Simulation summary

1T-TiS2 in #164, Sb_S, +1.5% (0001) epitaxial strain, dopant fraction 1/18; vdW-DF2 (remark: doubtful: it includes the strain energy of another functional's geometry); substitution energy 2.96 eV
ZnAl2O4 spinel in Fd-3m; DFT (LDA); calculated widest gap near the Fermi level 4.185 eV; calculated gap between filled and empty levels 4.185 eV
TiHfN2 in #1; DFT (LDA); density of states within about 0.4 eV of the Fermi level 0.372 states/eV per atom
AlGaIn4N6 in #156, neutral V_In (site 3 of 4), supercell size: 36 atoms; PBE+D3(BJ) (remark: doubtful: the moment doesn't fit the electron count, so bands are partly filled on this k-mesh); calculated widest gap near the Fermi level 0.224 eV; calculated gap between filled and empty levels 0.000 eV
CoP2 in #14, (1 0 0) facet, d_slab = 10.1 Å; r2SCAN0 (remark: doubtful: the step to a band edge, which was taken from another method's bands, may not hold here); calculated smallest direct gap 1.374 eV [experiment: bulk CoP2 (P21/c): band gap 0.34 eV (powder, temperature dependence of resistivity)]
Hf2Au in I4/mmm, Zr substituting for Hf, under -0.75% of biaxial strain in the (001) plane, 1 in 18; AM05; density of states within about 0.4 eV of the Fermi level 0.490 states/eV per atom
BiSbS3 in #8, Cd_Bi (3-fold site), 1-in-6 replacement; PBE+D3(BJ) (remark: doubtful); net spin moment of the cell 0.011 μB; largest spin moment on one atom 0.012 μB
CrOCl, 2D sheet; PBE+U; largest spin moment on one atom 2.934 μB
Ni2LaB2C in #139; MACE-MPA-0 (machine-learned potential); volume 11.8 Å³ per atom
Cd3ZnSe4 in #121; GLLB-SC; calculated band gap 1.34 eV
IrTiO4 in #113, neutral V_O (next to 1 Ir and 2 Ti), 24-atom host supercell, chemical potentials taken from the elemental phases; SevenNet-l3i5 (machine-learned potential); formation energy 2.87 eV
In3AlGa2P3As3 in P31m; PBE+D3(BJ); formation energy -0.24 eV per atom
NbVS4 in #65, (0 1 0) facet, d_slab = 16.6 Å; DFT-PBEsol; density of states within about 0.2 eV of the Fermi level 0.614 states/eV per atom
Mg3AsP in #67; PW91; mean electron effective mass 0.30 electron masses
Sn4S3Se in #6, 2D sheet, 1 monolayer; rev-vdW-DF2 (remark: doubtful); cleavage energy 0.49 J/m²
Ge5C in I-4m2, neutral H interstitial, 30-atom cell, Ge-rich; DFT (r2SCAN) (remark: doubtful: it includes the strain energy of another functional's geometry); formation energy -0.23 eV
SnTiO4 in #14; DFT-PBE; mean distance from Sn to its 6 nearest neighbours 2.111 Å; mean distance from Ti to its 6 nearest neighbours 2.004 Å
Au in Fm-3m, (311) surface, 12.5 Å film; DFT-PBE; density of states within about 0.2 eV of the Fermi level 0.306 states/eV per atom
HgNa2O2 in #139, neutral Na_Hg, supercell size: 25 atoms; DFT-PBE; calculated widest gap near the Fermi level 1.649 eV; calculated gap between filled and empty levels 0.000 eV
Ga2AlTl3Se5Te in #8; r2SCAN+D3(BJ); mean electron effective mass 0.11 electron masses
In in Im-3m, (110) surface, 13.5 Å film; optB88-vdW; surface energy 0.45 J/m² [experiment: In (I4/mmm): mean surface energy 0.6 J/m²]
Al3Ga3As5P in #8; AM05; hole mass (harmonic mean over directions) 0.180 m_e
MgZn3O4 in Cm, (010) surface, 4.9 Å film; DFT (r2SCAN); calculated band gap 2.32 eV [experiment: Mg0.25Zn0.75O (alloy, wurtzite, P63mc): band gap 3.8 eV (film, 300 K, optical absorption)]
Ni2BaP2 in #139; DFT-PBE; formation energy -0.79 eV per atom